With rev-vdW-DF2, we obtain for Ga2S2Te [R-3m] (-2% biaxial strain in the (0001) plane) a theoretical E_g of 0.00 eV. With SevenNet-0+D3(BJ) (machine-learned potential), we obtain for Mg2Sb2O7 [P-1] (remark: doubtful) a Hill-averaged shear modulus G_H of 49.76 GPa, a modulus of elasticity (Hill average) of 128.5 GPa, a largest normal-mode wavenumber at the simulation cell's Brillouin-zone center of 823.1 cm-1, a polycrystalline Poisson's ratio ν (Hill average) of 0.291, a polycrystalline longitudinal sound velocity of 5.869 km/s and an isotropic aggregate V_S of 3.184 km/s. Calculations on Ni6FeGe [P4/mmm] with SCAN yield a DOS near E_F (about ±0.2 eV) of 0.558 states/eV per atom, an electron spin polarization in an energy window around E_F of -51.53 % and a maximum spin magnetic moment on a single atom of 3.207 μ_B. Calculations on Zn3Ir4Si [I4/mmm] with DFT-r2SCAN yield an atomic volume of 13.3 Å3/atom. Calculations on NaCs3Se4 [Immm] with DFT-PBEsol (remark: without LO-TO splitting) yield a top zone-centre optical mode of 270 cm-1. With TM, we obtain for AlCuAg2Se4 [I-4] (remark: doubtful: it includes the strain energy of another functional's geometry) an enthalpy of formation of -0.18 eV per atom. Calculations on Cu3LaO4 [Pm-3n] with AM05 yield a DOS near E_F (about ±0.4 eV) of 0.409 states/eV per atom. Calculations on U2AsN2 [P-3m1] with PBEsol+SOC (remark: doubtful) yield a DOS near E_F (about ±0.2 eV) of 1.794 states/eV per atom, a maximum spin magnetic moment on a single atom of 0.954 μ_B and a maximum absolute m_orb over all atomic sites of 1.437 μ_B. In the lab, it shows an ordered moment of 1.6 μB (for U, 4 K, neutron diffraction).